First-principles data

formula; symmetry; lab value; theory; result
CaV₂O₅; No. 59; -; r2SCAN+U; "calculated density 3.69 g cm⁻³; energy relative to competing phases -19 meV atom⁻¹"
YMgCo4; F-43m; ordered moment = 1 μB (for Co, spontaneous magnetization per Co atom); r2SCAN; "highest magnetic moment on any atom 1.72 Bohr magnetons; saturation magnetization 0.75 T; spin polarization ratio at the Fermi energy (absolute value) 65 %; ferromagnetic stabilization energy relative to the lowest competing magnetic order 68 meV per magnetic atom"
Ba₂YInS₅; No. 36; -; r2SCAN+rVV10; ΔHf -2.05 eV atom⁻¹
hcp Ge; -; "Ge (Fd-3m): cohesive energy = 3.9 eV per atom (sublimation energy); Ge (diamond, Fd-3m): density = 5.32 g/cm³ (298 K)"; PBE; "calculated density 6.23 g cm⁻³; energy relative to competing phases 328 meV atom⁻¹; crystal binding energy relative to isolated atoms 3.40 eV atom⁻¹; DOS at the Fermi level 0.45 per eV per atom"